DFT (LDA) gives a sheet of ScSbSTe2 in Cm (1 layer) (remark: doubtful) a conduction band minimum below the vacuum level of 5.00 eV.
rev-vdW-DF2 predicts that a two-dimensional crystal of BAs in #194 (2 layers thick) has a conduction band minimum below the vacuum level of 4.87 eV.
DFT (LDA) gives the (100) face of Si2CGe in #31 (8.6 Å thick layer) a conduction band minimum below the vacuum level of 4.61 eV.
DFT-r2SCAN predicts that the (110) surface of YSc2N3 in I4/mmm (6.9 Å film) has a conduction band minimum below the vacuum level of 2.74 eV.
DFT (LDA) predicts that a two-dimensional crystal of ScSbTe3 has a conduction band minimum below the vacuum level of 5.07 eV.
DFT-PBEsol predicts that the (311) surface of alpha-Sn in Fd-3m (11.8 Å film, hydrogen-capped) has a conduction band minimum below the vacuum level of 4.15 eV.
MS2 predicts that a two-dimensional crystal of Tl4H3F (remark: doubtful) has a conduction band minimum below the vacuum level of 3.57 eV.
DFT-PBEsol predicts that a (110)-oriented film of InSb (around 12 angstroms thick, outermost antimony swapped out for phosphorus) has a conduction band minimum below the vacuum level of 4.52 eV.
DFT-PBE predicts that the (11-20) face of InGaPSb in #160 (4.3 Å thick layer) has a conduction band minimum below the vacuum level of 3.67 eV.
vdW-DF-cx predicts that a two-dimensional crystal of Cu2WS4 in #111 (3 layers thick) has a conduction band minimum below the vacuum level of 4.34 eV.
DFT-r2SCAN predicts that the (110) surface of NaAgO in F-43m (8.1 Å film) has a conduction band minimum below the vacuum level of 3.23 eV.
SCAN predicts that the (001) surface of AgReO4 in I41/a (11.3 Å film) has a conduction band minimum below the vacuum level of 5.18 eV.
MS2 gives Si_Sc in a sheet of ScTeCl (+1% in-plane biaxial strain, 14.3% Si doping) (remark: doubtful) a conduction band minimum below the vacuum level of 3.89 eV.
AM05 predicts that the (110) face of rock-salt NaBr in #225 (10.5 Å thick layer) has a conduction band minimum below the vacuum level of 1.82 eV. In experiments on NaBr (Fm-3m), the electron affinity is 0.4 eV (experimental parameter quoted from the review by Poole et al.).
r2SCAN+D3(BJ) predicts that a two-dimensional crystal of AgP2SbSe6 in #5 (1 layer thick) has a conduction band minimum below the vacuum level of 3.97 eV.
DFT-HSE06 predicts that a two-dimensional crystal of GeBi2Te4 in #166 (2 layers thick) has a conduction band minimum below the vacuum level of 4.29 eV.
vdW-DF2 gives the (11-20) face of InGaSbAs in #160 (10.8 Å thick layer) a conduction band minimum below the vacuum level of 4.25 eV.
DFT-PBE gives the (110) surface of chalcopyrite CuGaSe2 in I-42d (10.1 Å film) a conduction band minimum below the vacuum level of 4.26 eV. In experiments on CuGaSe2 (I-42d), the electron affinity is 4 eV.
HSE06@PBE predicts that the (100) face of low cristobalite (SiO2) (7.5 Å thick layer) has a conduction band minimum below the vacuum level of 1.79 eV. In the lab, SiO2 (phase not stated) shows an electron affinity of 0.9 eV.
HSE06@PBE gives the (11-20) surface of RbLuSe2 in R-3m (4.2 Å film) a conduction band minimum below the vacuum level of 2.24 eV.
rev-vdW-DF2 gives a (001)-oriented film of Rb2CaH4 (around 15 angstroms thick, outermost hydrogen swapped out for fluorine) a conduction band minimum below the vacuum level of 0.99 eV.
DFT (LDA) predicts that a sheet of 4H-SnS2 in P63mc (3 layers) (remark: doubtful) has a conduction band minimum below the vacuum level of 5.64 eV. As measured, SnS2 (P-3m1) has an electron affinity of 4.2 eV.
DFT-PBEsol predicts that the (100) surface of CdZn2S2Se in I-4m2 (7.9 Å film) has a conduction band minimum below the vacuum level of 4.00 eV.
rev-vdW-DF2 gives a two-dimensional crystal of SrPbPI in #160 (1 layer thick) (remark: doubtful) a conduction band minimum below the vacuum level of 5.20 eV.